First-principles data

compound  symmetry  case  theory  cell volume per atom [Å³/atom]  expt.
PbGe3  P-4m2, #115  -  PBEsol+SOC  27.4  -
D019 Fe3Sn  -  ferromagnetic  DFT (PBE)  13.9  Fe3Sn (P63/mmc): volume = 13.98 Å³/atom (diffraction)
Rb2CrF6  Fm-3m  -  MACE-MPA-0 (machine-learned potential)  20.6  volume = 17.20 Å³/atom (diffraction)
caesium bismuthide  Fm-3m, #225  pressurized to 2 GPa  DFT (LDA)  40.0  -